Simulation summary

## PtCo2Si2 (space group P4/mbm), (100)-oriented surface, 9.9 Å film
DFT-PBEsol results
work function: 4.90 eV

## Nb3TaC2 (space group Pmn2_1), (100)-oriented surface, 7.7 Å film
DFT-HSE06 results
work function: 3.20 eV

## Rh3Cr (space group P-6m2), (11-20)-oriented surface, 8.0 Å film
HSE03 results
work function: 4.32 eV

## BiPd2 (space group P-62m), (10-10)-oriented surface, 6.7 Å film
DFT-HSE06 results
remark: doubtful: the k-mesh, or the interpolation on it, may be too coarse
work function: 4.34 eV

## BaNiGa3 (space group I4mm), (100) surface, 4.4 Å film
DFT-r2SCAN results
work function: 3.01 eV

## WFr2Br6, (111)-oriented film, about 12 Å thick (on the ordered crystal's own axes), with Cl for the outermost Br
DFT-PBEsol results
work function: 3.81 eV

## AlGa4La5 (space group P4/mmm), (101)-oriented surface, 10.9 Å film
DFT-r2SCAN results
work function: 3.18 eV

## NiTa4P (space group P4/mcc), (101)-oriented surface, 5.7 Å film
r2SCAN+rVV10 results
work function: 4.20 eV

## Y2C (yttrium hypocarbide) (space group Fd-3m), (001)-oriented surface, 7.7 Å film
MS0 results
work function: 2.76 eV
measured: Y2C (R-3m): work function 2.9 eV (polycrystal, photoelectron spectroscopy)

## ZnCu4La5 (space group P4/mmm), (110)-oriented surface, 7.6 Å film
DFT-PBEsol results
work function: 2.98 eV

## V3Ti2C4 (space group C2/m), (001)-oriented surface, 6.3 Å film
DFT-r2SCAN results
work function: 3.11 eV

## Nb2Te3 (space group C2/m), (100)-oriented surface, 6.2 Å film
DFT-HSE06 results
work function: 4.73 eV

## In5Ir2 (space group C2/c), (001)-oriented surface, 7.6 Å film
BEEF-vdW results
work function: 4.33 eV

## Fe2AlSi (space group P4/mmm), (110) surface, 11.8 Å film
DFT-r2SCAN results
work function: 4.62 eV

## Pu (plutonium) (space group Fddd), (010)-oriented surface, 9.7 Å film
PBEsol+SOC results
work function: 3.33 eV

## IrFe2 (space group Cmcm), (010)-oriented surface, 13.2 Å film
DFT-PBEsol results
remark: not the ground state; doubtful
work function: 4.87 eV

## ScPo (scandium polonide) (space group P6_3/mmc), (11-20)-oriented surface, 6.0 Å film
r2SCAN+D3(BJ) results
work function: 3.35 eV

## Ti2HfScSb2 (space group I4mm), (100)-oriented surface, 5.9 Å film
DFT-HSE06 results
work function: 3.84 eV

## Ni6Sc2Si (space group P-3m1), (0001)-oriented surface, 21.2 Å film
SG4 results
work function: 4.56 eV

## InAu3Sc2 (space group P-3m1), (10-10)-oriented surface, 4.1 Å film
r2SCAN+SOC results
work function: 3.83 eV

## TiPo (space group P63/mmc), (11-20) surface, 7.4 Å film
DFT-r2SCAN results
work function: 3.97 eV

## AlIn2Sb3 (space group Pmmn), (100)-oriented surface, 5.0 Å film
DFT-r2SCAN results
remark: doubtful
work function: 4.48 eV

## Mo5V6Ti, (010)-oriented film, about 13 Å thick ({110} on the underlying cubic axes), with Mn for the outermost V
DFT-PBEsol results
work function: 4.60 eV

## Ni5Ge (space group C2/m), (100)-oriented surface, 7.4 Å film
DFT-PBEsol results
work function: 4.57 eV